Formula, Symmetry, System, Method, Result, experiment
YNiSb, F-43m, -, PBEsol, calculated density 7.252 g/cm3; mean nearest-neighbor separation 2.716 angstrom; unit cell dimension a 6.272 angstrom; average nearest-neighbor distance at the 4-coordinate Y site 2.716 angstrom, a = 6.312 Å (diffraction)
cubic Sr₃MgO₄, "Pm-3m, No. 221", -, PBEsol, calculated density 4.702 g/cm3; mean nearest-neighbor separation 2.493 angstrom; unit cell dimension a 4.987 angstrom; mean Sr–neighbor distance (6 nearest neighbors) 2.493 angstrom; mean Mg–neighbor distance (6 nearest neighbors) 2.493 angstrom, -
rhombohedral Al₂ScInN₄, "R-3m, No. 166", -, PBEsol, calculated density 5.549 g/cm3; mean nearest-neighbor separation 2.124 angstrom; unit cell dimension a 3.054 angstrom; cell length c 29.99 angstrom; average nearest-neighbor distance at the 6-coordinate Al site 2.087 angstrom, -
cubic Sr₃CaS₄, "Pm-3m, No. 221", -, PBEsol, calculated density 3.496 g/cm3; mean nearest-neighbor separation 2.947 angstrom; unit cell dimension a 5.894 angstrom; mean Sr–neighbor distance (6 nearest neighbors) 2.947 angstrom; mean Ca–neighbor distance (6 nearest neighbors) 2.947 angstrom, -
bcc Sn, -, -, r2SCAN, calculated density 7.338 g/cm3; mean nearest-neighbor separation 3.268 angstrom; unit cell dimension a 3.773 angstrom; minimum distance from Sn to any other atom 3.268 angstrom, "Sn (A5, I41/amd): density = 7.3 g/cm³ (298 K)"
cubic Na₃Li, "Fm-3m, No. 225", -, PBEsol, calculated density 0.975 g/cm3; mean nearest-neighbor separation 3.475 angstrom; unit cell dimension a 8.026 angstrom; mean Li–neighbor distance (8 nearest neighbors) 3.475 angstrom; mean Na–neighbor distance (8 nearest neighbors) 3.475 angstrom, -
cubic Nb₃Au₅, "Im-3m, No. 229", -, PBEsol, calculated density 15.05 g/cm3; mean nearest-neighbor separation 2.829 angstrom; unit cell dimension a 6.533 angstrom; mean Nb–neighbor distance (8 nearest neighbors) 2.829 angstrom; mean Au–neighbor distance (8 nearest neighbors) 2.829 angstrom, -
cubic SrPb₃F₈, "Pm-3m, No. 221", -, PBEsol, calculated density 7.099 g/cm3; mean nearest-neighbor separation 2.519 angstrom; unit cell dimension a 5.862 angstrom; mean Pb–neighbor distance (8 nearest neighbors) 2.548 angstrom; mean Sr–neighbor distance (8 nearest neighbors) 2.510 angstrom, -
cubic Sr₄S₃O, "Pm-3m, No. 221", -, PBEsol, calculated density 3.909 g/cm3; mean nearest-neighbor separation 2.907 angstrom; unit cell dimension a 5.814 angstrom; mean O–neighbor distance (6 nearest neighbors) 2.907 angstrom; mean S–neighbor distance (6 nearest neighbors) 2.907 angstrom, -
In2SeS, R3m, -, rev-vdW-DF2, calculated density 5.022 g/cm3; mean nearest-neighbor separation 2.609 angstrom; unit cell dimension a 3.975 angstrom; cell length c 24.70 angstrom; average nearest-neighbor distance at the 4-coordinate In site 2.658 angstrom, -
tetragonal TaMo, "P4/nmm, No. 129", -, PBEsol, calculated density 14.04 g/cm3; mean nearest-neighbor separation 2.746 angstrom; unit cell dimension a 3.184 angstrom; cell length c 6.461 angstrom; average nearest-neighbor distance at the 8-coordinate Ta site 2.797 angstrom, -
Sn2SiO4, Fd-3m, -, PBEsol, calculated density 5.693 g/cm3; mean nearest-neighbor separation 1.900 angstrom; unit cell dimension a 9.161 angstrom; average nearest-neighbor distance at the 6-coordinate Sn site 2.488 angstrom, -
LaAg, Pm-3m, -, PBEsol, calculated density 7.763 g/cm3; mean nearest-neighbor separation 3.249 angstrom; unit cell dimension a 3.751 angstrom; average nearest-neighbor distance at the 8-coordinate Ag site 3.249 angstrom, "a = 3.78 Å (CsCl type, 298 K)"
hexagonal HfC₂, "P6/mmm, No. 191", -, PBEsol, calculated density 11.98 g/cm3; mean nearest-neighbor separation 2.037 angstrom; unit cell dimension a 3.181 angstrom; cell length c 3.201 angstrom; average nearest-neighbor distance at the 3-coordinate C site 1.837 angstrom, -
hcp Mg, -, -, PBEsol, calculated density 1.793 g/cm3; mean nearest-neighbor separation 3.147 angstrom; unit cell dimension a 3.193 angstrom; cell length c 5.100 angstrom; average nearest-neighbor distance at the 12-coordinate Mg site 3.170 angstrom, "density = 1.738 g/cm³ (near STP), a = 3.209, c = 5.21 Å (298 K)"
rock salt NaF, -, (001)-plane biaxial strain: -0.5%, PBEsol, calculated density 2.804 g/cm3; mean nearest-neighbor separation 2.311 angstrom; minimum first-shell coordination distance d_min of F 2.311 angstrom; maximum first-shell F–neighbour separation r_max 2.328 angstrom; strain perpendicular to the (001) plane 0.214 %, "unstrained NaF (villiaumite, Fm-3m): density = 2.78 g/cm³"